First-principles data

r2SCAN predicts that NbFeB [P-62m] has a volume per atom of 11.1 Å3/atom. Experimentally, NbFeB (P-62m) has a volume of 11.22 Å³/atom (diffraction).

r2SCAN predicts that Ba4Cd5Bi8 [C2/m] (no spin) has a volume per atom of 33.6 Å3/atom.

r2SCAN+rVV10 predicts that Ba2Sc2S5 [Ima2] has a volume per atom of 27.2 Å3/atom.

r2SCAN gives BaBeTiO4 [P63] a volume per atom of 14.4 Å3/atom.